Simulation summary

With r2SCAN+D3(BJ), we obtain for H3TeCCl3 in P2_1/c, monoclinic (+1% [010] uniaxial strain) a longest distance from Cl to its first shell of neighbours of 2.933 Å and a mean transverse strain of -0.371 %.
Calculations on a 2D form of VSn2S6 with PBEsol (remark: doubtful) yield a work function of 5.90 eV.
With r²SCAN, we obtain for LaYAl2O6 in I-42m, tetragonal (-0.5% equibiaxial strain in (001)) a strain normal to the (001) plane of 0.372 %.
With LDA, we obtain for CSi9 in I-4m2, tetragonal a theoretical band gap of 0.00 eV.
With PBEsol, we obtain for Zn3S2Se in P3m1 an electron effective mass of 0.14 m_e.
With SevenNet-0 (machine-learned potential), we obtain for Sc3AlO6 in R3, rhombohedral a formation energy of -3.41 eV/atom.
With HSE06@PBE, we obtain for BeCd3O4 in I-42m a theoretical smallest direct gap of 1.733 eV.
Calculations on Pb5C4Ge in R3m (at 1 GPa) with PBEsol yield a lattice constant a of 3.808 Å, a lattice constant c of 48.88 Å, a density of 9.388 g/cm³, a mean distance to the nearest neighbour of 2.323 Å, a shortest distance from Pb to its first shell of neighbours of 2.254 Å and a longest distance from Pb to its first shell of neighbours of 2.324 Å.
Calculations on YInGa2O6 in Cm, monoclinic with PBE yield an electron effective mass of 0.27 m_e.
With WC, we obtain for Sc2Fe17C3 in R-3m, rhombohedral a density of states within about 0.4 eV of the Fermi level of 1.085 states/eV per atom, a spin polarisation near the Fermi level of -4.38 % and a largest spin moment on one atom of 2.288 μB.
With PBEsol, we obtain for NaPb5 in P-42_1m, tetragonal (at the lattice parameters of NaSn5) a density of states within about 0.4 eV of the Fermi level of 0.469 states/eV per atom.
Calculations on MgCu5O6 in P3m1, trigonal with MACE-MPA-0 (machine-learned potential) (remark: without LO-TO splitting) yield a highest zone-center phonon of 540 cm-1.
With WC, we obtain for NbCu5 in R-3c, rhombohedral a theoretical band gap of 0.00 eV.
With r²SCAN, we obtain for tantalum monoarsenide in I4_1md, tetragonal a formation energy of -0.63 eV/atom.
Calculations on NbW3S8 in Cmcm, orthorhombic with GFN1-xTB (tight binding) yield a volume of 16.8 Å³/atom.
Calculations on boron nitride in P-6m2, hexagonal with r2SCAN+rVV10 yield an electron effective mass of 0.79 m_e.
Calculations on AlB2-type HfB2 in P6/mmm (+1.6% uniaxial strain along [0001], other dimensions held) with MACE-MPA-0 (machine-learned potential) (remark: without LO-TO splitting) yield a highest zone-center phonon of 724 cm-1.
Calculations on MnZr2Al in Fm-3m, cubic with PET-OMat-S (machine-learned potential) yield a shear modulus (Hill average) of 32.72 GPa, a Young's modulus (Hill average) of 90.26 GPa, an elastic constant C11 of 158.9 GPa, an elastic constant C12 of 107.4 GPa, an elastic constant C44 of 38.40 GPa and a Poisson's ratio (Hill average) of 0.379.
With PBEsol, we obtain for BaFe2P2 in I4/mmm, tetragonal a volume of 17.4 Å³/atom. Experiment gives it a volume of 18.35 Å³/atom (diffraction).
Calculations on Zr3Si3N8 in P-6, hexagonal with HSE06 yield a theoretical smallest direct gap of 3.243 eV.
Calculations on NiCoB2 in Pmn2_1, orthorhombic with SevenNet-l3i5 (machine-learned potential) yield a bulk modulus of 291 GPa.
With PBE, we obtain for PdNi7Si8 in Pm, monoclinic (-0.5% equibiaxial strain in (010)) a density of states within about 0.4 eV of the Fermi level of 0.298 states/eV per atom, an energy relative to the unstrained cell of 0.307 meV/atom and a mean in-plane stress, positive in tension of -0.656 GPa.
With r²SCAN, we obtain for CdI2-type cobalt dibromide (ferromagnetic) a largest spin moment on one atom of 2.573 μB. As measured, CoBr2 (P-3m1) has an ordered moment of 2.86 μB (for Co, 4.2 K).
Calculations on Pb2SnTiO6 in P4/mmm, tetragonal (at 3 GPa) with PBEsol yield a change in volume of -1.633 %.